DFT (LDA) gives SnCu₂Ag (P4/mmm) a lowest zone-center optical phonon frequency (negative if imaginary) of 42.02 cm-1.
rev-vdW-DF2 gives Mg2CdPbO4 (P4mm) a mass density of 5.865 g/cm3, an average nearest-neighbor distance ⟨dNN⟩ of 2.103 Å, a cell parameter a of 4.001 Å, a unit-cell edge length c of 7.643 Å and a ⟨d⟩ from the Pb site to its 4 NNs of 2.329 Å.
DFT-PBE predicts that Bi₂Na₃PS₆ (P-3m1) has a formation energy from the elements of -0.59 eV per atom.
PET-OMAD-S+D3(BJ) (machine-learned potential) gives Sb₄SSe₂Te₃ (Cm) (-1% isotropic strain within the (001) plane) a strain-induced change in total energy of 0.821 meV per atom and a mean in-plane normal stress in the tension-positive convention of -0.513 GPa.
PBE+D3(BJ) predicts that VTi₂S₂Se₄ (P3m1) (uniaxial strain ∥ [1-100]: -0.75%) has a cell parameter a of 3.373 Å, a unit-cell edge length c of 17.31 Å, a mass density of 5.106 g/cm3, an average nearest-neighbor distance ⟨dNN⟩ of 2.457 Å, a minimum distance from Ti to its nearest neighbors of 2.391 Å and a largest Ti–ligand distance in the first coordination shell of 2.545 Å.
PBE+D3 gives GaAlAsSb (P3m1) (remark: doubtful: the gap is so narrow that the bands may be inverted) an electron band mass of 0.07 mₑ.
LAK gives Hf2ZrC3 (Cmmm) (remark: doubtful: it includes the strain energy of another functional's geometry) a ΔE relative to the I4/mmm configuration of 0.553 meV per atom.
DFT-PBEsol gives Ti₃Sr₄O₁₀ (I4/mmm) (+1.6% strain along [100], no Poisson relaxation) an average nearest-neighbor distance ⟨dNN⟩ of 2.106 Å, a minimum distance from O to its nearest neighbors of 1.939 Å and a largest O–ligand distance in the first coordination shell of 1.985 Å.
DFT-PBEsol gives ordered In₀.₅Al₀.₅N (I-42d) (+1.2% isotropic strain within the (001) plane) a strain-induced change in total energy of 2.114 meV per atom and a mean in-plane normal stress in the tension-positive convention of 2.268 GPa.
GW (G0W0 from PBE) gives CaCd2P2 (P-3m1) (+1.6% uniaxial strain along [11-20]) a calculated lowest direct bandgap of 1.349 eV. Experiment gives unstrained CaCd2P2 (P-3m1) a band gap of 1.58 eV (powder, photoluminescence).
PET-OMat-S (machine-learned potential) gives TaNiGe2 (I4/mmm) an elastic tensor component C11 of 148.8 GPa, an elastic tensor component C12 of 168.8 GPa, an elastic tensor component C13 of 101.8 GPa, an elastic tensor component C33 of 208.7 GPa and an elastic tensor component C44 of 17.06 GPa.
PBE0@PBE gives ordered Sn₀.₂₅Si₀.₇₅O₂ (C2) a calculated bandgap of 6.29 eV.